[PBE0] Cs2TiCl6 in Fm-3m, P = 6 GPa: computed minimum vertical band gap = 4.247 eV
[revPBE+D3(BJ)] CdZn3Se4 in Pmm2, +3.6% biaxial strain in the (100) plane: computed minimum vertical band gap = 0.627 eV; vs experimental value: CdZn3Se4 (alloy, F-43m): band gap = 2.46 eV (film, 15 K, photoluminescence)
[DFT-LDA] bct C in I4/mmm: computed minimum vertical band gap = 4.542 eV; vs experimental value: C (Fd-3m): smallest direct gap = 7.06 eV (extrapolated to 0 K, by spectroscopic ellipsometry, on type IIa diamond, or 7.14 eV by another analysis of the spectra)
[HSE06@PBE] PbCdO2 in C2/m: computed minimum vertical band gap = 2.254 eV
[GFN1-xTB (tight binding)] zinc blende CuBr, initial space group I-4m2: computed minimum vertical band gap = 2.183 eV; vs experimental value: band gap = 3.07 eV (zinc blende, 0 K, direct)
[HSE06@PBE] rock salt AgCl, under biaxial strain of -3% in the (110) plane: computed minimum vertical band gap = 4.096 eV; vs experimental value: unstrained AgCl (Fm-3m): smallest direct gap = 5.15 eV
[PBE0@PBE] CdTeMoO6, 2D slab, in-plane uniaxial ε = +1.5%, ⊥ shortest lattice translation: computed minimum vertical band gap = 5.535 eV
[HSE06@PBE] PbSi4C7 in P-6, +1.5% [1-100] uniaxial strain: computed minimum vertical band gap = 0.679 eV